Bi2MnScO6 in C2/c | DFT (r2SCAN) | maximum local magnetic moment 3.26 Bohr magnetons | saturation magnetisation μ_0M_s 0.00 T | lowest energy among non-FM spin configurations, referenced to FM -2 meV per magnetic atom
AlPO4 in P21 | DFT-LDA | average volume per atom 15 A^3/atom; vs measured: AlPO4 (P3121): volume 12.89 Å³/atom (diffraction)